Ti5Si3 in P63/mcm by PBE+D3 => G_iso 104 GPa, E_iso 254 GPa, isotropic Poisson's ratio 0.223, elastic tensor component C11 308 GPa, elastic tensor component C12 122 GPa, elastic tensor component C13 58.0 GPa [lab value: shear modulus = 96 GPa (single crystal, Hill average of elastic constants measured by resonance), Young's modulus = 225 GPa (Mn5Si3 type), Poisson's ratio = 0.22 (hexagonal D88 (Mn5Si3 type), single crystal, derived from measured single-crystal elastic constants), C11 = 285 GPa (hexagonal Ti5Si3, 298 K), C12 = 106 GPa (single crystal, rectangular parallelepiped resonance), C13 = 53 GPa]
α-NbO2 in I41/a by r2SCAN+D4 => unit-cell parameter a 13.700 angstrom, cell parameter along the c axis 5.982 angstrom [lab value: a = 13.7, c = 5.99 Å (powder neutron diffraction)]